When orthorhombic GaZnNO (Pca2_1) is calculated with r2SCAN50, the calculated width of the largest electronic gap close to EF is 5.801 eV and the calculated highest occupied to lowest unoccupied eigenvalue gap is 5.801 eV.

We ran HSE on a phosphorus substitutional on selenium in rhombohedral Zn7S4Se3 (R3) (on 1 of 6 sublattice sites) and found that its calculated width of the largest electronic gap close to EF is 2.618 eV and its calculated highest occupied to lowest unoccupied eigenvalue gap is 0.000 eV.

We ran DD-RSH-CAM on the neutral copper interstitial in trigonal cesium iron molybdenum oxide CsFeMo2O8 (P-3) (supercell size: 36 atoms) (remark: not the ground state) and found that its calculated width of the largest electronic gap close to EF is 2.699 eV, its calculated highest occupied to lowest unoccupied eigenvalue gap is 2.631 eV, its total spin magnetic moment of the cell is 14 μ_B and its maximum local spin moment is 4.428 μ_B.

When monoclinic magnesium tin telluride MgSn4Te5 (C2/m) is calculated with HSE, the calculated width of the largest electronic gap close to EF is 0.275 eV and the calculated highest occupied to lowest unoccupied eigenvalue gap is 0.275 eV.

When a neutral silicon-on-cadmium antisite defect (site 1 of 2) in monoclinic Cd4GeSiO8 (P2/m) (supercell size: 28 atoms) is calculated with HSE, the calculated width of the largest electronic gap close to EF is 1.862 eV and the calculated highest occupied to lowest unoccupied eigenvalue gap is 0.000 eV.

When undoped PbS0.5Se0.5 (alloy, Fm-3m) is measured, the band gap is 0.33 eV (300 K). We ran HSE on a tin substitutional on lead (next to 2 S and 4 Se) in orthorhombic ordered PbS0.5Se0.5 (Cmmm) (Sn doping level: 3.12%) and found that its calculated width of the largest electronic gap close to EF is 0.644 eV and its calculated highest occupied to lowest unoccupied eigenvalue gap is 0.644 eV.

When an antimony substitutional on phosphorus in tetragonal Al4GaP4As (I-4) (on 1 of 16 sublattice sites) is calculated with B3PW91, the calculated width of the largest electronic gap close to EF is 2.520 eV and the calculated highest occupied to lowest unoccupied eigenvalue gap is 2.520 eV.

We ran r²SCAN on the neutral chlorine self-interstitial in orthorhombic PdRb2F2Cl2 (Pmm2) (supercell size: 28 atoms) and found that its calculated width of the largest electronic gap close to EF is 1.782 eV and its calculated highest occupied to lowest unoccupied eigenvalue gap is 0.000 eV.

When Se substituting for Zn in ZnGeO3 (Pnma) (1 in 8) is calculated with GW (G0W0@HSE06) (remark: doubtful), the calculated width of the largest electronic gap close to EF is 2.650 eV.

When Ag substituting for Cu (site 2 of 2) in BaCu3O4 (Cmmm) (1 in 12) is calculated with HSE (remark: doubtful), the calculated width of the largest electronic gap close to EF is 1.800 eV, the calculated highest occupied to lowest unoccupied eigenvalue gap is 1.800 eV, the total spin magnetic moment of the cell is 3.999 μ_B and the maximum local spin moment is 0.652 μ_B.

We ran TASK on monoclinic AlGa2PAs2 (C2) and found that its calculated width of the largest electronic gap close to EF is 2.324 eV and its calculated highest occupied to lowest unoccupied eigenvalue gap is 2.324 eV.

We ran TASK on a neutral Sn-on-Se antisite in K2SnSeTe (P-1) (30-atom cell) and found that its calculated width of the largest electronic gap close to EF is 0.869 eV and its calculated highest occupied to lowest unoccupied eigenvalue gap is 0.869 eV.

Measurements on undoped SnTe (rock salt, Fm-3m) find a band gap of 0.18 eV. When a sulfur substitutional on tellurium in NaCl-type SnTe (on 1 of 16 sublattice sites) is calculated with CAM-B3LYP (remark: doubtful: the cells may differ in a second way, such as a distortion that only some of them made, so their differences needn't come from the stated change), the calculated width of the largest electronic gap close to EF is 2.358 eV and the calculated highest occupied to lowest unoccupied eigenvalue gap is 2.358 eV.

We ran r²SCAN on tetragonal barium silver arsenide Ba8AgAs5 (I-4) and found that its calculated width of the largest electronic gap close to EF is 1.230 eV and its calculated highest occupied to lowest unoccupied eigenvalue gap is 1.230 eV.

We ran r2SCAN+D3(BJ) on hexagonal lanthanum yttrium oxide La3YO6 (P-6m2) and found that its calculated width of the largest electronic gap close to EF is 1.958 eV and its calculated highest occupied to lowest unoccupied eigenvalue gap is 1.958 eV.

When a silver substitutional on indium in wolframite NbInO4 (Ag doping level: 12.5%) is calculated with DD-RSH-CAM (remark: doubtful: the cells may differ in a second way, such as a distortion that only some of them made, so their differences needn't come from the stated change), the calculated width of the largest electronic gap close to EF is 3.032 eV and the calculated highest occupied to lowest unoccupied eigenvalue gap is 3.032 eV.

When a neutral vacant tantalum site in rhombohedral lithium strontium tantalum oxide LiSr3TaO6 (R-3c) (supercell size: 44 atoms) is calculated with GGA-PBEsol, the calculated width of the largest electronic gap close to EF is 3.902 eV and the calculated highest occupied to lowest unoccupied eigenvalue gap is 0.000 eV.

When tetragonal cesium cadmium phosphide CsCd4P3 (P4/mmm) is calculated with TM, the calculated width of the largest electronic gap close to EF is 0.705 eV and the calculated highest occupied to lowest unoccupied eigenvalue gap is 0.705 eV.

When trigonal Sn2GeSeTe2 (P3m1) is calculated with r2SCANh, the calculated width of the largest electronic gap close to EF is 0.724 eV and the calculated highest occupied to lowest unoccupied eigenvalue gap is 0.724 eV.

We ran HSE on Cl substituting for O (next to 3 Ca and 3 Cd) in Ca2CdO3 (P-3m1) (1 in 12) and found that its calculated width of the largest electronic gap close to EF is 2.789 eV and its calculated highest occupied to lowest unoccupied eigenvalue gap is 0.000 eV.

We ran GW (G0W0@HSE06) on an arsenic substitutional on oxygen (3-fold site) in sodalite-type Al6Ca4O13 (on 1 of 26 sublattice sites) and found that its calculated width of the largest electronic gap close to EF is 3.821 eV and its calculated highest occupied to lowest unoccupied eigenvalue gap is 3.821 eV.

We ran RS-DDH on a neutral vacant magnesium site in orthorhombic ordered Mg0.5Hg0.5S (Pmc2_1) (supercell size: 32 atoms) (remark: doubtful: the moment doesn't fit the electron count, so bands are partly filled on this k-mesh) and found that its calculated width of the largest electronic gap close to EF is 1.685 eV, its calculated highest occupied to lowest unoccupied eigenvalue gap is 0.000 eV, its total spin magnetic moment of the cell is 1.496 μ_B and its maximum local spin moment is 0.202 μ_B.

When a sheet of Pt2S3Se is calculated with HSEsol, the calculated width of the largest electronic gap close to EF is 2.318 eV and the calculated highest occupied to lowest unoccupied eigenvalue gap is 2.318 eV.

We ran MS-B86bl on a neutral vacant sulfur site (site 2 of 2) in rhombohedral TaS2H (R3m) (supercell size: 28 atoms) and found that its calculated width of the largest electronic gap close to EF is 0.781 eV and its calculated highest occupied to lowest unoccupied eigenvalue gap is 0.781 eV.